First-principles data

Calculations on trigonal SnGe3C2 (space group P3m1, No. 156) with PET-OMAD-S (machine-learned potential) (remark: without LO-TO splitting) yield a highest-frequency Γ mode without LO–TO splitting of 655 1/cm. With SevenNet-0 (machine-learned potential), we obtain for B2 CuTi (same cell size and shape as TiRu) (remark: without LO-TO splitting) a highest-frequency Γ mode without LO–TO splitting of 173 1/cm. With PET-MAD-S 1.6 (machine-learned potential), we obtain for rhombohedral Sn5S3Se2 (space group R-3m, No. 166) (same cell size and shape as Pb5S3Se2) (remark: without LO-TO splitting) a highest-frequency Γ mode without LO–TO splitting of 206 1/cm. Calculations on Pb3O4 (space group Pbam) (+1.5% biaxial strain in the (100) plane) with PBEsol (remark: without LO-TO splitting) yield a highest-frequency Γ mode without LO–TO splitting of 484 1/cm. In the lab, unstrained Pb3O4 (minium, P42/mbc) shows a highest zone-centre phonon of 548 cm⁻¹ (powder, 295 K, micro-Raman). Calculations on trigonal SiGe4C (space group P3m1, No. 156) (at 1.5 gigapascals) with PBEsol (remark: without LO-TO splitting) yield a highest-frequency Γ mode without LO–TO splitting of 641 1/cm. With r²SCAN, we obtain for cubic FeTiBa2O6 (space group Fm-3m, No. 225) (remark: without LO-TO splitting) a highest-frequency Γ mode without LO–TO splitting of 673 1/cm. With rVV10, we obtain for tetragonal Pt2FeMg (space group P4/mmm, No. 123) ((001) biaxial strain, ε = +0.5%) (remark: without LO-TO splitting) a highest-frequency Γ mode without LO–TO splitting of 290 1/cm. With HSE06, we obtain for tetragonal AuNi2Lu3 (space group P4/mmm, No. 123) (remark: without LO-TO splitting) a highest-frequency Γ mode without LO–TO splitting of 140 1/cm.